Computed values

| Formula | Space group | Case | Method | Remark | Result | experiment |
|---|---|---|---|---|---|---|
| CuPt₂Ni₃Co₄ | Cm | - | PBEsol | - | density 12.37 g/cm³; mean distance to the nearest neighbour 2.452 Å; lattice constant a 15.48 Å; lattice constant b 2.589 Å; lattice constant c 5.999 Å; β of the conventional cell 104.8 ° | - |
| IrFeHf₂ | P4/mmm | ruthenium replacing iron, 1 in 8 | r2SCAN | - | density of states within about 0.4 eV of the Fermi level 0.543 states/eV per atom; spin polarisation near the Fermi level 18.67 %; net spin moment of the cell 6.577 μB; largest spin moment on one atom 1.762 μB | - |
| InNH₅OF₄ | P1̄ | neutral vacancy on the fluorine sublattice (site 1 of 4), 24-atom cell | mBJ | - | net spin moment of the cell 1 μB; largest spin moment on one atom 0.413 μB | - |
| ordered MoIn₀.₅Ga₀.₅O₄ | C2 | - | MACE-MPA-0 (machine-learned potential) | - | volume 12 Å³/atom | - |
| Ni₃PdCo₂ | C2/m | - | PET-OMat-S (machine-learned potential) | - | lowest optical phonon at the zone centre (negative if imaginary) 112.5 cm⁻¹ | - |
| hexagonal perovskite Ta₄Ba₅O₁₅ | - | iridium replacing tantalum (3-fold site), 1 in 4 | LDA | doubtful: it includes the strain energy of another functional's geometry | substitution energy 8.5 eV | - |
| NiPd₂ | I4/mmm | (100) surface, 6.8 Å film | MEAM (force field) | - | surface energy 1.7 J/m2 | - |
| FeCaO₂Cl | C2/m | - | r2SCAN | not the ground state | lattice constant a 10.06 Å; lattice constant b 3.822 Å; lattice constant c 8.744 Å; density 3.323 g/cm³; mean distance to the nearest neighbour 2.164 Å; β of the conventional cell 103.7 ° | a = 9.999, b = 3.828, c = 8.712 Å (re-evaluation of earlier diffraction data in C2/m, on the paper's own axes) |